crystal; symmetry; case; measured; method; result
sodium arsenide; P6₃/mmc; -; density 2.37 g/cm³ (Na3As type, X-ray density), a = 5.088, c = 8.982 Å (Na3As type); DFT-PBEsol; "theoretical density 2.423 g/cc; mean nearest-neighbour distance 2.935 Å; cell parameter a 5.038 Å; length of lattice vector c 8.973 Å; average first-shell bond length around the Na site 3.204 Å"
InAlO3; R3m; -; -; DFT-r2SCAN; electron effective mass 0.29 mₑ
GaBPSb; P3m1; under biaxial strain of +3% in the (0001) plane; -; DFT-PBE; theoretical minimum direct band gap 0.449 eV
HfSiC₂; R3m; uniaxially strained by +2% along [0001]; -; MACE-MPA-0 (machine-learned potential); "strain-induced change in total energy 3.361 meV per atom; uniaxial tensile stress (negative in compression) 3.898 GPa"
2H-aluminum nitride; -; uniaxially strained by +1.5% along [112̄0]; unstrained AlN (P63mc): volume 10.43 Å³/atom (diffraction); TPSS; V/N 10.6 Å^3/atom
diamond cubic tin; -; -; volume 34.19 Å³/atom (diffraction); PET-OMAD-S (machine-learned potential); V/N 34.8 Å^3/atom
hcp Cd; P63/mmc; +4.5% shear strain between [0001] and [11-20]; -; PET-OMat-S (machine-learned potential); lowest q = 0 optical phonon frequency ν_opt (minus sign if imaginary) 28.90 cm^-1
Sn₇Si; P4̄3m; -; -; revPBE; electronic density of states near the Fermi level (within about 0.4 eV) 0.065 states/eV per atom
zinc-blende ZnSe; F4̄3m; -; band gap 2.58 eV (298 K, direct); GW (G0W0 from PBEsol); theoretical minimum direct band gap 2.331 eV
Ru₃SiO₈; Immm; -; -; DFT-PBEsol; "theoretical density 6.542 g/cc; mean nearest-neighbour distance 1.851 Å; cell parameter a 5.867 Å; b lattice parameter 6.271 Å; length of lattice vector c 6.338 Å; Si–neighbour distance averaged over the 6 closest atoms 1.801 Å"
zinc-blende indium(III) phosphide; -; -; volume 25.27 Å³/atom (diffraction); DFT-r2SCAN; V/N 25.7 Å^3/atom
Heusler HfPd2Al; Fm-3m; at 4 GPa; -; DFT (LDA); lowest q = 0 optical phonon frequency ν_opt (minus sign if imaginary) 89.25 cm^-1
ZnTe; F-43m; -2.4% biaxial strain in the (001) plane; unstrained ZnTe (zincblende, F-43m): hole mass 0.68 m_e (300 K); revPBE+D3(BJ); "hole conductivity effective mass (directional harmonic mean) 0.202 mₑ; strain-induced change in total energy 6.402 meV per atom; ⟨σ∥⟩ (tension positive) -1.589 GPa"
RbN3; P4/mmm; at 8 GPa; -; DFT (LDA); theoretical band gap 3.59 eV
Ni3InN; Pm-3m; -; -; DFT (LDA); electronic density of states near the Fermi level (within about 0.2 eV) 0.342 states/eV per atom
alpha-boron; R3̄m; -2.4% (101̄0) biaxial strain, out-of-plane dimension fixed; unstrained B (β-rhombohedral, R-3m): hole mass 1.8 m_e; DFT (LDA); hole conductivity effective mass (directional harmonic mean) 0.277 mₑ